{"formula": "ZnSnSe2", "sg": "R3m", "case": "sheet, N = 2 layers", "xc": "GGA-PBE", "calculated bandgap energy [eV]": 0.55}
{"formula": "GeC (germanium carbide)", "sg": "Cm", "case": "Sb atom occupying a Ge lattice site (site 5 of 5), site fraction 1/15", "xc": "r²SCAN", "ΔE_sub [eV]": 3.48}
{"formula": "Al4BAs4Sb", "sg": "Cm", "case": "Zn atom occupying an Al lattice site (site 3 of 4), x_Zn = 25%", "xc": "r²SCAN", "calculated maximum gap around the Fermi energy [eV]": 0.331, "calculated HOMO-LUMO energy gap ΔEHL [eV]": 0.000}
{"formula": "α-diplatinum silicide", "case": "(101) surface plane, t_film = 9.9 Å", "xc": "GGA-PBE", "E_vac − EF [eV]": 4.94, "expt.": "Pt2Si (I4/mmm): work function = 5.17 eV (photoemission in ultrahigh vacuum)"}
{"formula": "Hf3Ge2", "sg": "P4/mbm", "case": "(100) surface, 3.6 Å film", "xc": "GGA-PBE", "surface energy γ [J m⁻²]": 2.13}
{"formula": "HfOS (hafnium oxysulfide)", "sg": "P213", "case": "(001) surface plane, t_film = 11.3 Å", "xc": "PBE0@PBE", "electron affinity [eV]": 2.06}
{"formula": "hexagonal-diamond germanium", "sg": "P63/mmc", "case": "(10-10) surface plane, d_slab = 13.9 Å, hydrogen termination", "xc": "GGA-PBE", "electron affinity [eV]": 3.73}
{"formula": "Zr2SiGeO8", "sg": "I-4", "xc": "PET-MAD-S 1.6 (machine-learned potential)", "atomic volume [A^3/atom]": 10.2}
{"formula": "Sn2S3Se", "sg": "Cm", "xc": "r2SCAN+rVV10", "calculated maximum gap around the Fermi energy [eV]": 1.374, "calculated HOMO-LUMO energy gap ΔEHL [eV]": 1.374}
{"formula": "SnGeS4", "sg": "I41/a", "case": "sheet, 3 layers", "xc": "LDA", "ionization energy [eV]": 5.92}
{"formula": "SnSi5C6", "sg": "P3m1", "case": "neutral Si monovacancy (site 1 of 5), vs. pure elements, 36 atoms/cell", "xc": "GGA-PBE", "defect formation energy [eV]": 7.07}
{"formula": "Pd2GeSi", "sg": "Pmn21", "case": "In substituting for Ge, 25% In", "xc": "LDA", "electronic DOS in a window of about ±0.4 eV centered on the Fermi energy [states/eV per atom]": 0.270}
{"formula": "MoSeTe", "sg": "P63mc", "case": "sheet, N = 4 layers", "xc": "LDA", "remark": "doubtful", "E_vac − EF [eV]": 3.63}
{"formula": "AlInAsSb", "sg": "Pm", "xc": "GGA-PBE", "formation energy per atom [eV per atom]": -0.21}
{"formula": "ordered W0.6Mo0.4", "sg": "Fmmm", "case": "(010) surface plane, t_film = 4.5 Å", "xc": "vdW-DF2", "calculated bandgap energy [eV]": 0.00}
{"formula": "T′-lanthanum copper oxide", "sg": "I4/mmm", "case": "(100) surface plane, t_film = 10.0 Å", "xc": "GGA-PBEsol", "remark": "doubtful: it includes the strain energy of another functional's geometry", "surface energy γ [J m⁻²]": 1.22}